First-principles data

1. hexagonal AlB2 (space group P6/mmm): HISS calculated energy band gap 0.00 eV
2. rhombohedral BiSr2SbO6 (space group R-3), pressure: 8 GPa: GGA-PBEsol calculated lowest direct bandgap 3.019 eV
3. trigonal V6CO2 (space group P-31m): MACE-MPA-0 (machine-learned potential) bulk elastic modulus 132 GPa
4. rhombohedral AlIn4N4Sb (space group R3m): PET-OMat-S (machine-learned potential) heat of formation 0.04 eV atom⁻¹
5. tetragonal InNb2Hf2 (space group I4/mmm): optB86b-vdW heat of formation -0.12 eV atom⁻¹
6. cubic Hg3CdTe4 (space group P-43m): r2SCAN meta-GGA highest Γ-point phonon frequency of the simulation cell 140.2 1/cm, mixing energy relative to CdTe and HgTe in the F-43m structure 4.180 meV per atom
7. YNiLiSi2 (space group I-4m2): GGA-PBEsol stiffness matrix element C33 158.2 GPa, stiffness matrix element C44 78.75 GPa, Poisson's ratio (Voigt–Reuss–Hill average) 0.243, vL (polycrystal) 6.536 km s⁻¹, polycrystalline transverse sound velocity 3.808 km s⁻¹, Debye temperature ΘD from the average sound velocity 508.1 K
8. Hf2GeN4 (space group I-42d), -2.4% uniaxial strain along [001]: DFT-LDA V/N 12.1 Å³/atom
9. trigonal Zn3HgSe2Te2 (space group P3m1), ε_[11-20] = +3%, uniaxial: N12 (remark: without LO-TO splitting) highest Γ-point phonon frequency 217 1/cm
10. rock-salt GaTe (space group Fm-3m): BEEF-vdW (remark: without LO-TO splitting) highest Γ-point phonon frequency 59 1/cm; vs experiment: GaTe (monoclinic, C2/m): highest zone-centre phonon 283.8 cm⁻¹ (angle-resolved polarized Raman)
11. orthorhombic Pt2La2O3N (space group Fmmm): r2SCAN meta-GGA average DOS within approximately ±0.2 eV of the Fermi level 0.199 states/eV per atom
12. trigonal Sn2Ir4Cu3 (space group P-3m1): r2SCAN+SOC V/N 14.7 Å³/atom
13. BaMgSF2 (space group P4mm): r2SCAN meta-GGA average electron effective mass 0.51 m₀
14. CdAu2Zn (space group P4/mmm): rMS-RPBEl average DOS within approximately ±0.2 eV of the Fermi level 0.235 states/eV per atom, ⟨vF⟩ 13.63 10⁵ m/s
15. orthorhombic TiPb2Se2S2 (space group Fmm2): GGA-PBEsol Debye temperature ΘD from the average sound velocity 164.7 K, harmonic average of the effective mass of holes over crystal directions 0.672 m₀
16. orthorhombic Au5Pt (space group Cmmm), biaxially strained by -1.2% in the (100) plane: rMS-RPBEl average DOS within approximately ±0.2 eV of the Fermi level 0.310 states/eV per atom, E(ε) − E(0) 2.024 meV per atom, mean in-plane stress (negative in compression) -1.889 GPa
17. MgBeGe2P4 (space group I-4), -2% biaxial strain in the (110) plane: GGA-PBEsol lowest ω_opt(Γ) (< 0 if imaginary) 102.1 1/cm
18. Ti3Mo2Zn (space group Cmmm): GGA-PBEsol bulk elastic modulus 161 GPa
19. tetradymite-type Bi2Te2Se (space group R-3m), ε_[1-100] = -3%, uniaxial: r2SCAN+D3(BJ) strain averaged over the two transverse directions 0.992 %
20. trigonal Zr2HfSiC4 (space group P3m1), biaxially strained by +0.75% in the (11-20) plane: r2SCAN meta-GGA (remark: doubtful) average electronic part of the relative permittivity 12.45, directionally averaged long-wavelength refractive index 3.528
21. trigonal Sn2ZrS3Se3 (space group P3m1), ε_[11-20] = -0.75%, uniaxial: r2SCAN+D3(BJ) calculated energy band gap 0.80 eV
22. tetragonal MoV2Si2 (space group P4/mbm): HISS average DOS within approximately ±0.2 eV of the Fermi level 0.373 states/eV per atom
23. ZrPt7 (space group Fm-3m): r2SCAN meta-GGA heat of formation -0.52 eV atom⁻¹
24. tetragonal PtRh (space group P4/mmm): r2SCAN meta-GGA room-temperature resistivity 7.3 micro-ohm cm
25. tetragonal InAu2Y3 (space group P4/mmm): GGA-PBEsol bulk elastic modulus 81 GPa
26. hexagonal Mo3AsP2 (space group P-6m2): GGA-PBEsol heat of formation -0.60 eV atom⁻¹
27. monoclinic CdZn5MgTe7 (space group Cm): GW (G0W0@r2SCAN) calculated lowest direct bandgap 2.401 eV
28. triclinic Al2IClBr4 (space group P1): r2SCAN+D3(BJ) (remark: without LO-TO splitting) highest Γ-point phonon frequency 382 1/cm
29. rhombohedral Na4KBr5 (space group R-3m): r2SCAN meta-GGA average electron effective mass 0.34 m₀
30. CuIn2SnBi (space group P3m1): OFR2 average DOS within approximately ±0.2 eV of the Fermi level 0.525 states/eV per atom
31. Cs2KH6N3 (space group Cm): DFT-LDA average electron effective mass 0.40 m₀
32. CaRh2O6 (space group P-31m): MS1 (remark: doubtful: the average over energy may be far from the value at the Fermi level itself, and can even change the other way) average DOS within approximately ±0.2 eV of the Fermi level 0.470 states/eV per atom